NiSi3 [R-3m] by r2SCAN meta-GGA → B0 129 GPa
KPd11Ag24 [Cm] by r2SCAN meta-GGA → B0 113 GPa
La5Mo2O12 [C2] by r2SCAN+U → B0 136 GPa
Sc5Ta2C6Br [R-3m] by r2SCAN meta-GGA → B0 166 GPa
Na4LiCu5O6F2 [P2_1/m] by r2SCAN meta-GGA → B0 58 GPa
Ta6In3C4 [P-6m2] by r2SCAN meta-GGA → B0 195 GPa
Cs3ErAs2 [Pccm] by r2SCAN meta-GGA → B0 15 GPa
SrAgAs [F-43m] by DFT (PBEsol) → B0 55 GPa
TaPt9Sn2 [P-3m1] by r2SCAN meta-GGA → B0 235 GPa
Bi3Se3S [P2_1/m] by r2SCAN+rVV10 → B0 42 GPa
NbAs [I4_1md] by r2SCAN meta-GGA → B0 172 GPa [observed: bulk modulus = 180 GPa (tetragonal, high-pressure XRD)]
Cd2O(O2) [R-3m] by r2SCAN meta-GGA → B0 132 GPa